First-principles data

| crystal | symmetry | case | theory | remark | calculated energy gap [eV] | measured |
|---|---|---|---|---|---|---|
| Ga2InN3 | Cmc21, No. 36 | (110) face, film thickness 9.9 Å | HSE06@PBE | - | 2.1 | - |
| rock-salt ClRb | - | - | LDA | - | 4.6 | band gap = 8.2 eV (NaCl type) |
| HfO4Zr | I-4m2, No. 119 | - | PBE0 | - | 6.5 | - |
| Cs3HF2 | Immm | (001) surface, 12.8 Å film | PBEsol | - | 2.5 | - |
| O4SnTi | Cmmm, No. 65 | (010) face, film thickness 13.3 Å | LDA | - | 1.8 | - |
| AlInN2 | P4/mmm, No. 123 | - | RPBE | - | 1.3 | Al0.5In0.5N (alloy, wurtzite, P63mc): optical gap = 2.56 eV (film, sputtered on sapphire, degenerate n-type 10^20-10^21 cm-3, Burstein-Moss shifted) |
| B2 WMo | Pm-3m | (110) surface, 13.3 Å film | PBEsol | - | 0.0 | - |
| GeO4Si | P21, No. 4 | (001) face, film thickness 14.1 Å | vdW-DF-C09 | - | 2.9 | - |
| P4Ta | P4/mmm, No. 123 | - | PBE | - | 0.0 | - |
| Nb2O5 | Pbam, No. 55 | - | HSE06@PBE | - | 4.5 | Nb2O5 (phase not stated): band gap = 3.4 eV (n-type) |
| Ga2NAs | P3m1 | - | r2SCAN+rVV10 | - | 0.0 | - |
| ferroelectric NNaO2 | - | (010) face, film thickness 10.8 Å | r2SCAN | - | 2.3 | bulk NNaO2 (Imm2): optical gap = 3.22 eV (77 K, optical absorption onset) |
| Ga8Se7S | Cm | sheet, 2 layers | HSE06@PBE | - | 2.2 | - |
| HKS | P21/m, No. 11 | (010) face, film thickness 4.9 Å | PBEsol | - | 3.2 | - |
| MgCd2PAs | P3m1 | - | LDA | doubtful: the gap is so narrow that the bands may be crossed or inverted | 0.1 | - |
| Sc3Ga2N5 | R-3m | - | HSEsol | - | 2.0 | - |
| SbScSe2Te | R3m, No. 160 | - | LDA | - | 0.5 | - |
| AlGaO3 | R3c, No. 161 | (11-20) face, film thickness 7.4 Å | HSE06@PBE | - | 3.8 | AlGaO3 (alloy, R-3c): band gap = 6.45 eV (film, XPS energy-loss onset) |
| B20 RhSn | - | (001) face, film thickness 5.1 Å | rSCAN | - | 0.0 | - |
| GeHfO4 | Cmmm, No. 65 | (100) face, film thickness 9.8 Å | PBE | - | 0.6 | - |
| AsF6Rb | R-3, No. 148 | (11-20) face, film thickness 7.6 Å | LAK | - | 6.8 | - |
| α-quartz GeO2 | - | (0001) face, film thickness 5.7 Å | PBEsol | doubtful | 1.9 | bulk GeO2 (hexagonal, quartz type, P3121): band gap = 6.6 eV |
| Pb4SnTe5 | R-3m, No. 166 | (11-20) face, film thickness 4.5 Å | HSE06 | - | 1.5 | Pb0.8Sn0.2Te (alloy, Fm-3m): band gap = 0.21 eV (300 K, p-type, electrolyte contact, near-surface region, capacitance-voltage extrapolation) |
| BaIPZr | R3m, No. 160 | (11-20) face, film thickness 8.1 Å | PBEsol | - | 0.0 | - |